We ran r²SCAN on Fe₃HfB₂ (space group No. 191) and found that its V_zz at the Hf nucleus is -4.02 ×10²¹ V/m², its η_Q(Hf) is 0.00, its unsigned quadrupole coupling constant (QCC) of Hf is 328 MHz, its highest NQR transition frequency for Hf is 70.2 MHz, its V_zz at the Fe nucleus is -3.85 ×10²¹ V/m² and its η_Q(Fe) is 0.42.

In the lab, Mn (I-43m) shows a volume of 12.21 Å³/atom (298 K, diffraction). We ran r²SCAN on Mn (space group No. 139) and found that its average volume per atom is 15 Å³/atom.

When AuPdLa (space group No. 189) is calculated with r²SCAN, the imaginary part of the interband dielectric function at 3 eV is 14 and the imaginary part of the interband dielectric function at 5 eV is 9.0.

When ScCuTlSe₃ (space group No. 11) is calculated with r²SCAN+rVV10, the average imaginary part of the interband relative permittivity (800–2500 nm) is 7.2.

We ran r²SCAN on Na2HgThS4 (space group P2/m) and found that its hole eff. mass (b direction) is 0.52 m0, its m_h at 7° to the (100) plane normal is 2.6 m0 and its hole effective mass at 7° from the c axis is 8.4 m0.

We ran r²SCAN on InIrSc₂ (space group No. 123) and found that its plasma frequency is 4.13 eV, its square root of the mean-square Fermi velocity is 5.12 ×10⁵ m/s, its bulk resistivity × electron mean free path is 15.6 ×10⁻¹⁶ Ω m², its lowest plasma frequency ω_p is 3.73 eV, its largest principal value of ω_p is 4.84 eV and its resistivity × MFP along the best axis is 11.9 ×10⁻¹⁶ Ω m².

We ran r²SCAN on BaCuSn3 (space group I4mm) and found that its unscreened Drude plasma energy is 4.71 eV, its lowest principal unscreened plasma frequency is 2.14 eV, its lowest bulk plasmon energy is 11.66 eV, its negative of the ratio of the real to the imaginary part of the permittivity at 633 nm is 0.12, its fraction of incident sunlight absorbed by an opaque specimen is 38 % and its light transmittance τ_v of a 10 nm layer is 21 %.

We ran r²SCAN on Sn₃AlCa₄ (space group No. 25) and found that its closest Al–Sn contact distance is 2.79 Å, its Sn–Sn nearest-neighbor distance is 2.90 Å, its closest Ca–Sn contact distance is 3.24 Å and its closest Ca–Al contact distance is 3.28 Å.

When Fe₃Mg₂Ge₄ (space group No. 69) is calculated with r²SCAN, the ρλ figure of merit along the worst transport axis is 53.2 ×10⁻¹⁶ Ω m².

We ran r²SCAN on AgCe₂O₂S₂ (space group No. 164) and found that its energy width ΔE of the hyperbolic window is 0.00 eV and its average imaginary part of the interband relative permittivity (800–2500 nm) is 0.52.

We ran r²SCAN on In5Ga2 (space group P4/mbm) and found that its ΔE_f is 0.1 eV atom⁻¹.

We ran r²SCAN+rVV10 on C₁₀H₇ClN₂ (space group No. 14) and found that its average Bader volume per C atom is 10.0 Å^3, its average Bader volume per H atom is 5.8 Å^3, its average Bader volume per N atom is 19.0 Å^3 and its average Bader volume per Cl atom is 30.6 Å^3.